{"compound": "tetragonal BaMgAsBr", "space_group": "#129", "system": "-2% biaxial strain in the (110) plane", "method": "PET-OMAD-S (machine-learned potential)", "wavenumber of the lowest-lying optical phonon at the Brillouin zone centre (negative if imaginary) [1/cm]": 48.55}
{"compound": "half-Heusler ZrPdSn", "method": "DFT-PBEsol", "remark": "doubtful: two programs disagree under PBEsol", "volume [Å³/atom]": 20.9, "observed": "volume 21.05 Å³/atom (diffraction)"}
{"compound": "monoclinic ScIn2AlN4", "space_group": "#12", "method": "DFT-PBEsol", "static dielectric constant ε0": 41.3}
{"compound": "monoclinic BaHfAs2O8", "space_group": "#12", "method": "MACE-MPA-0 (machine-learned potential)", "arithmetic mean of the Voigt and Reuss shear moduli [GPa]": 32.57, "isotropic Young's modulus in the Voigt–Reuss–Hill (VRH) scheme [GPa]": 80.90, "Poisson's ratio from the Hill-averaged bulk and shear moduli": 0.242, "polycrystalline longitudinal sound velocity [km s⁻¹]": 4.413, "vt (polycrystal) [km s⁻¹]": 2.575, "Debye temperature ΘD from the average sound velocity [K]": 332.5}
{"compound": "Hg4Zn2S3Se3", "space_group": "P3m1", "system": "-2.25% biaxial strain in the (0001) plane", "method": "DFT-PBEsol", "energy relative to the unstrained structure [meV atom⁻¹]": 7.125, "mean biaxial stress (tension positive) [GPa]": -2.057}
{"compound": "tetragonal Nb5Cu", "space_group": "#123", "method": "DFT-HSE06", "remark": "without LO-TO splitting", "highest-frequency Γ mode without LO–TO splitting [1/cm]": 232}
{"compound": "ScBiS3", "space_group": "R3c", "system": "-1.6% uniaxial strain along [1-100]", "method": "DFT-PBEsol", "remark": "without LO-TO splitting", "highest-frequency Γ mode without LO–TO splitting [1/cm]": 338}
{"compound": "rhombohedral Ge4SSe2Te", "space_group": "#160", "method": "DFT-PBEsol", "remark": "doubtful: it relaxed to a cell whose proportions differ from the given one's by over 8%", "computed band-gap energy [eV]": 0.30}
{"compound": "trigonal ordered In0.5Al0.5Sb", "space_group": "#156", "system": "+1.5% biaxial strain in the (11-20) plane", "method": "DFT-HSE06", "computed direct gap Eg,dir [eV]": 0.667}
{"compound": "orthorhombic Mg2GaPN4", "space_group": "#31", "system": "+1.6% biaxial strain in the (001) plane, other dimensions held", "method": "r2SCAN+D3(BJ)", "static dielectric constant ε0": 9.1}
{"compound": "MoPdNi2Ge2", "space_group": "P4mm", "method": "DFT-r2SCAN", "wavenumber of the lowest-lying optical phonon at the Brillouin zone centre (negative if imaginary) [1/cm]": 97.09}
{"compound": "Li2HfP2", "space_group": "P-3m1", "method": "PET-MAD-S 1.6 (machine-learned potential)", "volume [Å³/atom]": 16.7}
{"compound": "hexagonal Sc2TiB6", "space_group": "#191", "method": "DFT-r2SCAN", "C33 [GPa]": 409.5, "C44 [GPa]": 212.2, "Poisson's ratio from the Hill-averaged bulk and shear moduli": 0.113, "polycrystalline longitudinal sound velocity [km s⁻¹]": 11.43, "vt (polycrystal) [km s⁻¹]": 7.549, "Debye temperature ΘD from the average sound velocity [K]": 1160}
{"compound": "Na2HfO3", "space_group": "C2/c", "method": "AM05+U", "computed direct gap Eg,dir [eV]": 3.739}
{"compound": "orthorhombic Ta4Nb4MnFe", "space_group": "#65", "method": "AM05", "remark": "doubtful: it includes the strain energy of another functional's geometry", "excess enthalpy over a mechanical mixture of I4/mmm Ta2Nb2Mn and I4/mmm Ta2Nb2Fe [meV atom⁻¹]": -3.648}
{"compound": "Ba2InRh3O8", "space_group": "R3m", "method": "DFT-HSE06", "maximum zone-centre vibrational frequency of the computational cell [1/cm]": 598.6}
{"compound": "rhombohedral perovskite LaNiO3", "method": "HISS", "mean density of states in a window of roughly ±0.4 eV centred on EF [states/eV per atom]": 0.084, "spin polarization P close to the Fermi level [%]": 100, "largest single-site spin moment (m_max) [Bohr magnetons]": 1.236}
{"compound": "trigonal BaMg2S3", "space_group": "#164", "method": "DFT-PBEsol", "electron band mass [m₀]": 0.47}
{"compound": "orthorhombic MgGe2S2Se", "space_group": "#71", "method": "DFT-r2SCAN", "mass density [g/cm^3]": 4.306, "average distance from each atom to its closest neighbor [Å]": 2.687, "unit-cell parameter a [Å]": 3.853, "b-axis lattice constant [Å]": 5.426, "lattice parameter c [Å]": 11.53, "average Ge-site bond length (6 nearest neighbors) [Å]": 2.741}
{"compound": "Ga4AlBN6", "space_group": "R3", "system": "at 8 GPa", "method": "DD-PBE0+SOC", "computed band-gap energy [eV]": 4.63}
{"compound": "monoclinic KRbLaSbSe4", "space_group": "#10", "method": "r2SCAN+SOC", "computed direct gap Eg,dir [eV]": 1.647}
{"compound": "Al2PAs", "space_group": "P3m1", "system": "+1.5% uniaxial strain along [0001]", "method": "DFT-PBEsol", "static dielectric constant ε0": 11.1}
{"compound": "orthorhombic In3NP2", "space_group": "#21", "method": "DFT-HSE06", "formation energy from the elements [eV/atom]": -0.08}
{"compound": "trigonal Sr2TeI2", "space_group": "#164", "method": "vdW-DF-cx", "volume [Å³/atom]": 41.2}
{"compound": "CrB-type molybdenum monoboride", "system": "+2.4% biaxial strain in the (100) plane", "method": "MACE-MPA-0 (machine-learned potential)", "remark": "without LO-TO splitting", "highest-frequency Γ mode without LO–TO splitting [1/cm]": 614}
{"compound": "rhombohedral manganese metasilicate", "space_group": "#148", "system": "-0.8% biaxial strain in the (0001) plane", "method": "DFT-HSE06", "wavenumber of the lowest-lying optical phonon at the Brillouin zone centre (negative if imaginary) [1/cm]": 176.9}
{"compound": "monoclinic NaAuC2", "space_group": "#12", "method": "DFT-HSE06", "computed band-gap energy [eV]": 1.78}
{"compound": "tetragonal Ti2GaSb3", "space_group": "#115", "system": "on the lattice of Zr2GaSb3", "method": "AM05", "mean density of states in a window of roughly ±0.2 eV centred on EF [states/eV per atom]": 0.549}
{"compound": "LiNb3O8", "space_group": "C2/c", "method": "DFT-r2SCAN", "volume [Å³/atom]": 11.5, "observed": "LiNb3O8 (P21/c): volume 11.40 Å³/atom (diffraction)"}
{"compound": "trigonal TiSn3S3Se5", "space_group": "#156", "method": "HSE06+D3(BJ)", "computed direct gap Eg,dir [eV]": 1.192}
{"compound": "tetragonal MnNbPt2", "space_group": "#123", "method": "PET-OMat-S (machine-learned potential)", "formation energy from the elements [eV/atom]": -0.52}
{"compound": "rhombohedral antimony telluride", "method": "DFT (LDA)", "remark": "doubtful: the gap is so narrow that the bands may be crossed or inverted", "computed band-gap energy [eV]": 0.08, "observed": "band gap 0.3 eV (rhombohedral)"}